Computed values

Task: estimate the PBE result for ordered PbTe0.75S0.25 (space group Pm-3m).
Answer: V/N 33.9 Å³/atom

Q: What does MACE-MPA-0 (machine-learned potential) give for VTl3SeS3 (space group R3m)?
A: The S-wave velocity of the polycrystalline material is 1.275 km/s and the elastic-constant Debye temperature T_D is 140.2 K.

Q: What does r²SCAN give for nickel replacing aluminum (next to 10 Al and 3 Co) in Al5Co2 (space group P6_3/mmc) (1 in every 20 substituted)?
A: The lattice parameter along the a axis is 7.554 angstrom, the cell parameter along the c axis is 7.493 angstrom, the mean dopant-site bond length (CN = 13) is 2.727 angstrom and the volume change per atom is -1.379 %.

Q: What does rev-vdW-DF2 give for ordered GaSe0.5S0.5 (space group R3m)?
A: The calculated E_gap is 0.85 eV.

Task: estimate the EAM (force field) result for L12 Pt3Ag.
Answer: V/N 15.1 Å³/atom
As measured, Pt3Ag (Pm-3m) has a volume of 14.83 Å³/atom (diffraction).

Task: estimate the PBE result for the (11-20) face of GaInPSb (space group P3m1) (film 4.3 angstroms in thickness).
Answer: surface energy σ 0.19 J/m^2

Q: What does PBEsol give for rock-salt ScAs (space group Fm-3m)?
A: The average DOS within approximately ±0.4 eV of the Fermi level is 0.148 states/eV per atom.

Task: estimate the PBEsol result for the (11-20) face of Al6YLa (space group P-6m2) (film 6.4 angstroms in thickness).
Answer: average DOS within approximately ±0.2 eV of the Fermi level 0.751 states/eV per atom